Q: What does MACE-MPA-0 (machine-learned potential) give for TaV6N7 in R-3, No. 148?
A: The formation energy is -1.0 eV per atom.

Q: What does r²SCAN+rVV10 give for spinel ZnSc2O4?
A: The calculated band gap is 3.7 eV.

Q: What does PBEsol give for ordered Sn0.25Si0.25Ge0.5 in P-4m2, No. 115?
A: The lowest optical phonon at the zone centre (negative if imaginary) is 67.03 cm⁻¹.

Task: estimate the PBE result for galena (PbS) in Fm-3m.
Answer: volume 28 Å³ per atom
As measured, it has a volume of 26.06 Å³/atom (250 K, diffraction).

Task: estimate the HSE06@PBE result for MgTe3 in P-42_1m, No. 113 (-1% biaxial strain in the (001) plane).
Answer: calculated smallest direct gap 1.183 eV

Q: What does SevenNet-0 (machine-learned potential) give for SnPbHf2O6 in Amm2, No. 38 (remark: without LO-TO splitting)?
A: The highest zone-center phonon frequency is 743 cm⁻¹.

Task: estimate the PBEsol result for TaW4Mo3 in Cmmm, No. 65.
Answer: formation energy 0.0 eV per atom

Task: estimate the MACE-MPA-0 (machine-learned potential) result for zinc-blende AlP in F-43m, No. 216 (+1.6% biaxial strain in the (110) plane, other dimensions held).
Answer: energy relative to the unstrained cell 7.339 meV/atom and mean in-plane stress, positive in tension 3.455 GPa

Q: What does PBEsol give for AuAg2I3 in Cmcm, No. 63?
A: The formation energy is -0.2 eV per atom.

Q: What does PET-OMAD-S+D3(BJ) (machine-learned potential) give for ZrSSe in P3m1, No. 156 (-2.4% uniaxial strain along [11-20])?
A: The energy relative to the unstrained cell is 4.413 meV/atom and the uniaxial stress, positive in tension is -2.680 GPa.

Task: estimate the r²SCAN result for rutile SnO2 in P42/mnm (+1.6% biaxial strain in the (001) plane).
Answer: mean electron effective mass 0.21 electron masses
When unstrained SnO2 (P42/mnm) is measured, the electron mass is 0.3 m_e (density-of-states).

Task: estimate the PBE+D3 result for AlB5N6 in P-62m (-4.5% uniaxial strain along [1-100], other dimensions held).
Answer: mean electron effective mass 0.69 electron masses

Q: What does LDA give for PdCrO2 in C2/m (+3% uniaxial strain along [010])?
A: The lattice constant a is 4.694 Å, the lattice constant b is 2.975 Å, the lattice constant c is 6.181 Å, the density is 7.532 g/cm³, the mean distance to the nearest neighbour is 1.939 Å and the shortest distance from Cr to its first shell of neighbours is 1.926 Å.

Q: What does PBE+U give for RbFeSn3O8 in Cm, No. 8?
A: The net magnetic moment is 0.0 μB per atom.

Q: What does LDA give for TlAsGe2N4 in I-4, No. 82 (at 8 GPa)?
A: The density of states within about 0.2 eV of the Fermi level is 0.497 states/eV per atom.

Q: What does PET-OMAD-S (machine-learned potential) give for CsLiZnF4 in P4/mmm, No. 123 (at 6 GPa)?
A: The volume is 14 Å³ per atom.

Q: What does PBE+D3(BJ) give for InVTe4 in P2/m, No. 10?
A: The net magnetic moment is 0.1 μB per atom.

Task: estimate the r²SCAN result for orthorhombic BaTiO3.
Answer: formation energy -3.4 eV per atom
In the lab, BaTiO3 (α) shows a formation enthalpy of -1651.8 kJ/mol (298 K).

Q: What does r²SCAN give for TiZn2 in I4/mmm, No. 139 (remark: doubtful: it includes the strain energy of another functional's geometry)?
A: The energy relative to the P63/mmc structure is 7.24 meV/atom.

Q: What does r²SCAN give for wurtzite ZnS?
A: The calculated smallest direct gap is 3.004 eV.
Measurements on it find a band gap of 3.91 eV (2H, 2 K, gap at Gamma).

Q: What does PW91 give for Ni?
A: The density of states within about 0.2 eV of the Fermi level is 1.678 states/eV per atom, the mean Fermi velocity is 2.813 10⁵ m/s, the spin polarisation near the Fermi level is -79.33 % and the largest spin moment on one atom is 0.676 μB.
Measurements on it find an ordered moment of 0.6 μB (for Ni, reduced to saturation at 0 K).

Task: estimate the PBE result for ordered Zr0.5Ti0.5H2 in C2/m, No. 12 (-3% biaxial strain in the (001) plane).
Answer: volume 8 Å³ per atom

Q: What does PET-OMat-S (machine-learned potential) give for Ag8Cu7Al in P3m1 (+0.75% uniaxial strain along [11-20])?
A: The volume is 15 Å³ per atom.

Q: What does MACE-MPA-0 (machine-learned potential) give for Co4Mn3Al in Im-3m, No. 229?
A: The lowest optical phonon at the zone centre (negative if imaginary) is 145.7 cm⁻¹.